r2SCAN meta-GGA predicts that the (0001) surface of alpha-quartz SiO2 (space group P3221) (9.2 Å film) has a VBM depth below vacuum of 8.76 eV. In experiments on SiO2 (amorphous), the ionisation energy is 9.4 eV.
DFT-LDA predicts that a 2D sheet of Hg3AsSe3SI (space group P63mc) (3 layers) (remark: doubtful) has a VBM depth below vacuum of 5.01 eV.
DFT-LDA gives a (110) film of MgZnO2 (about 8 Å thick ({100} on the underlying cubic axes), with Ge for the outermost Zn) a VBM depth below vacuum of 4.26 eV.
DFT (PBEsol) gives the (11-20) surface of PbCdSSe (space group R3m) (4.1 Å film) a VBM depth below vacuum of 5.13 eV.
HSE06 hybrid DFT predicts that Al2CS (11-20) (space group R3m) (6.9 Å film) has a VBM depth below vacuum of 5.34 eV.
DFT (PBEsol) gives the (100) surface of Pb2SSe (space group P4/nmm) (4.3 Å film) a VBM depth below vacuum of 4.84 eV.
DFT (PBE) predicts that wurtzite ZnO (10-10) (8.5 Å film) has a VBM depth below vacuum of 5.83 eV. In experiments on it, the ionisation energy is 7.82 eV ((10-10) face).
r2SCAN meta-GGA gives the (010) surface of HfTiS4 (space group Pc) (18.6 Å film) a VBM depth below vacuum of 6.23 eV.
AM05 predicts that Ta2O5 (010) (space group Pmmn) (19.5 Å film) has a VBM depth below vacuum of 5.41 eV.
DFT (PBEsol) predicts that zincblende BAs (110) (8.5 Å film) has a VBM depth below vacuum of 5.19 eV.
DFT (PBEsol) gives a 2D sheet of GaInSeTe (remark: doubtful) a VBM depth below vacuum of 4.91 eV.
PW91 gives rocksalt AgCl (110) (space group Fm-3m) (3.8 Å film) a VBM depth below vacuum of 6.10 eV. Experimentally, AgCl (Fm-3m) has an ionisation energy of 6 eV (photoemission threshold).
optB88-vdW predicts that a 2D sheet of Pt2SSe3 (space group Pm) (1 layer) (remark: doubtful) has a VBM depth below vacuum of 6.17 eV.
PBE+D3(BJ) gives BiSb (11-20) (space group R3m) (11.0 Å film) a VBM depth below vacuum of 4.31 eV.
HSE06@PBE predicts that ZrHfO4 (010) (space group Pc) (5.0 Å film) has a VBM depth below vacuum of 8.38 eV.
r2SCAN meta-GGA predicts that ZnCdBeSe3 (11-20) (space group P3m1) (5.9 Å film) has a VBM depth below vacuum of 6.06 eV.